Simulation summary

When Na4RuO4 (space group P-1) is calculated with r2SCAN, the bulk elastic modulus is 44 GPa. We ran r2SCAN on β-K2SO4-type Cs2SeO4 (space group Pnma) and found that its bulk elastic modulus is 25 GPa. When Heusler Pd2TiAl (space group Fm-3m) is calculated with r2SCAN, the bulk elastic modulus is 172 GPa. When Ca3VN3 (space group Cmcm) is calculated with r2SCAN, the bulk elastic modulus is 94 GPa. When Cr2Ga (space group I4/mmm) is calculated with r2SCAN, the bulk elastic modulus is 98 GPa. When NaSrBr3 (space group R-3) is calculated with r²SCAN+rVV10, the bulk elastic modulus is 21 GPa. When Zn2TeS (space group I-42d) is calculated with r2SCAN, the bulk elastic modulus is 62 GPa. We ran r2SCAN on Mn2InGe (space group I4mm) and found that its bulk elastic modulus is 72 GPa. We ran r2SCAN on CaLaNi2 (space group Amm2) and found that its bulk elastic modulus is 45 GPa. We ran r2SCAN on TaMnPt6 (space group P4/mmm) and found that its bulk elastic modulus is 249 GPa. We ran PBEsol on Ni7GaAs2 (space group I4/mmm) and found that its bulk elastic modulus is 187 GPa. When AgGaO2 (space group Pna21) is calculated with r²SCAN+rVV10, the bulk elastic modulus is 93 GPa. Experiment gives AgGaO2 (3-layer polytype, R-3m) a bulk modulus of 169 GPa (powder, synchrotron XRD to 9.7 GPa). We ran r2SCAN on orthorhombic perovskite SrZrO3 (space group Pnma) and found that its bulk elastic modulus is 160 GPa. In the lab, SrZrO3 (Pnma) shows a bulk modulus of 157 GPa (powder, quoted from McKnight et al. and Knight and Bull). When LiBeAs (space group P4/nmm) is calculated with r²SCAN+rVV10, the bulk elastic modulus is 58 GPa. When Mn9Co4Ga11 (space group C2/m) is calculated with r2SCAN, the bulk elastic modulus is 102 GPa. We ran r2SCAN on Zr3N (space group P6_322) and found that its bulk elastic modulus is 142 GPa.